| formula | space group | case | functional | remark | result | measured |
|---|---|---|---|---|---|---|
| CuO (copper monoxide) | Fm-3m, cubic | - | DFT-PBEsol | - | DOS within ~0.4 eV of E_F 0.718 states/eV per atom; VRH shear modulus G 40.31 GPa; VRH-averaged elastic modulus E 113.5 GPa; elastic modulus C11 247.3 GPa; elastic modulus C12 186.1 GPa; elastic modulus C44 48.48 GPa | CuO (C2/c): shear modulus 47 GPa (polycrystal, measured elastic data extrapolated to full density), Young's modulus 125 GPa (polycrystal, measured elastic data extrapolated to full density) |
| TiO (titanium(II) oxide) | P-62m, hexagonal | lutetium substitutional on titanium (3-fold site), 1/18 substitution | HISS | - | DOS within ~0.4 eV of E_F 0.090 states/eV per atom | - |
| MgAuP | P3m1 | neutral P vacancy (7-fold site), 24-atom cell | PBEsol+D3(BJ) | doubtful | DOS within ~0.4 eV of E_F 0.210 states/eV per atom | - |
| Al6Cu2AgNi | P3m1, trigonal | manganese substitutional on nickel, 1/4 substitution | r2SCAN+rVV10 | - | DOS within ~0.4 eV of E_F 0.219 states/eV per atom | - |
| Al10CuMo | P-1, triclinic | neutral antisite molybdenum on the aluminum sublattice (next to 9 Al and 3 Mo), 36 atoms/cell | DFT-HSE06 | - | DOS within ~0.4 eV of E_F 0.412 states/eV per atom | - |
| Ga10PdSr2 | I4/mmm, tetragonal | potassium substitutional on strontium, 1/4 substitution | DFT-PBEsol | doubtful: it relaxed to a cell whose proportions differ from the given one's by over 8% | DOS within ~0.4 eV of E_F 0.294 states/eV per atom | - |
| ZnAuAgMgSr | C2, monoclinic | - | optB88-vdW | - | DOS within ~0.4 eV of E_F 0.463 states/eV per atom | - |
| InPd2Hf | P4/mmm, tetragonal | - | DFT-PBEsol | - | DOS within ~0.4 eV of E_F 0.501 states/eV per atom | - |
| Zn2Cu2Ca3Sb4 | P-3m1, trigonal | neutral antisite zinc on the copper sublattice, 44 atoms/cell | r2SCAN+D3(BJ) | - | DOS within ~0.4 eV of E_F 0.184 states/eV per atom | - |
| Al2Pt2Ba | I4/mmm, tetragonal | palladium substitutional on platinum, 10% Pd doping | DFT-r2SCAN | - | DOS within ~0.4 eV of E_F 0.438 states/eV per atom | - |
| Hf2MgC | R3m, rhombohedral | silicon substitutional on carbon, 1/7 substitution | DFT-PBEsol | - | DOS within ~0.4 eV of E_F 0.624 states/eV per atom | - |
| NbTe3 | - | two-dimensional (2D) nanosheet | DFT-r2SCAN | - | DOS within ~0.4 eV of E_F 0.418 states/eV per atom | - |
| InLa8Mg2 | C2/m, monoclinic | - | DFT (LDA) | - | DOS within ~0.4 eV of E_F 1.109 states/eV per atom | - |
| Y2Rh3Cu | R-3m | neutral Y vacancy, 24-atom cell | DFT-PBEsol | doubtful: the average over energy may be far from the value at the Fermi level itself, and can even change the other way | DOS within ~0.4 eV of E_F 0.779 states/eV per atom | - |
| InPd6Sb | P-6m2, hexagonal | - | DFT-PBEsol | - | DOS within ~0.4 eV of E_F 0.441 states/eV per atom | - |
| Rh3Ca2As | R-3m, rhombohedral | neutral rhodium vacancy defect, 24 atoms/cell | DFT-HSE06 | - | DOS within ~0.4 eV of E_F 0.360 states/eV per atom | - |
| TaNb5W4Mo4 | Amm2 | - | DFT-PBEsol | - | DOS within ~0.4 eV of E_F 0.618 states/eV per atom; VRH shear modulus G 100.4 GPa; VRH-averaged elastic modulus E 265.5 GPa; max. Γ phonon freq. (computed cell) 284.6 cm⁻¹; alloy formation enthalpy from the Fmmm parent compounds Ta3W2Mo2 and Nb3W2Mo2 0.199 meV/atom; Poisson's ratio (Voigt–Reuss–Hill average) 0.322 | - |
| Zn5Ag5Ca2 | Pmmm, orthorhombic | - | MS1 | - | DOS within ~0.4 eV of E_F 0.410 states/eV per atom | - |
| TcTl2F6 | P-3m1, trigonal | - | LAK | doubtful: the average over energy may be far from the value at the Fermi level itself, and can even change the other way | DOS within ~0.4 eV of E_F 0.927 states/eV per atom | - |
| NbVMo6 | Amm2 | Hf substituting for Nb, 1 in 4 | DFT-HSE06 | - | DOS within ~0.4 eV of E_F 0.416 states/eV per atom | - |
| Sc8C3O | R-3m, rhombohedral | titanium substitutional on scandium (next to 3 C), 1/16 substitution | vdW-DF | - | DOS within ~0.4 eV of E_F 0.699 states/eV per atom | - |
| LaPd8Cu4 | C2/m | - | HISS | - | DOS within ~0.4 eV of E_F 0.262 states/eV per atom | - |
| GaZn2Y3 | P4/mmm, tetragonal | neutral oxygen in an interstitial position, 24 atoms/cell | DFT-PBEsol | - | DOS within ~0.4 eV of E_F 0.692 states/eV per atom | - |
| Ga4Zn3PtSr2 | P-4m2, tetragonal | neutral strontium vacancy defect, 30 atoms/cell | BEEF-vdW | - | DOS within ~0.4 eV of E_F 0.436 states/eV per atom | - |